{"formula": "intermetallic MnCoPtNi5", "sg": "Pmmm", "case": "(001) biaxial strain, ε = -1%", "xc": "GGA-PBE", "V/N [Å³ per atom]": 11.7}
{"formula": "Fe3Ni5Zn2", "sg": "P4/mmm", "case": "-0.75% biaxial strain in the (001) plane", "xc": "PET-OMat-S (machine-learned potential)", "V/N [Å³ per atom]": 11.5}
{"formula": "cesium manganese phosphide CsMnP", "sg": "P4/nmm", "case": "AFM, alternating (100) planes", "xc": "GGA-PBEsol", "V/N [Å³ per atom]": 31.4, "measured": "CsMnP (P4/nmm): volume 26.67 Å³/atom (diffraction)"}
{"formula": "KCsClI", "sg": "P4/mmm", "xc": "WC", "V/N [Å³ per atom]": 45.2}
{"formula": "CsCl-type HgMn", "sg": "Pm-3m", "xc": "SevenNet-0 (machine-learned potential)", "V/N [Å³ per atom]": 18.5, "measured": "volume 18.21 Å³/atom (diffraction)"}
{"formula": "cadmium zinc selenide CdZnSe2", "sg": "P3m1", "xc": "r²SCAN", "V/N [Å³ per atom]": 25.6}
{"formula": "lead niobium zirconium oxide Pb2NbZrO6", "sg": "P4/mmm", "xc": "GGA-PBE", "V/N [Å³ per atom]": 14.2}
{"formula": "HgPb4SeTe4", "sg": "R3m", "xc": "rev-vdW-DF2", "V/N [Å³ per atom]": 33.5}
{"formula": "CuAu-ordered Ga2AsP", "sg": "P-4m2", "xc": "rSCAN", "V/N [Å³ per atom]": 21.7}
{"formula": "In2PSb", "sg": "R3m", "xc": "PET-MAD-S 1.6 (machine-learned potential)", "V/N [Å³ per atom]": 30.1}
{"formula": "Zn3Cd2S3Se2", "sg": "R3m", "case": "uniaxially strained by -1.5% along [0001]", "xc": "GGA-PBEsol", "V/N [Å³ per atom]": 22.5}
{"formula": "Ag3BO3", "sg": "R32", "case": "uniaxially strained by -1.2% along [0001]", "xc": "PET-OMat-S (machine-learned potential)", "V/N [Å³ per atom]": 13.8, "measured": "unstrained Ag3BO3 (R32): volume 13.59 Å³/atom (diffraction)"}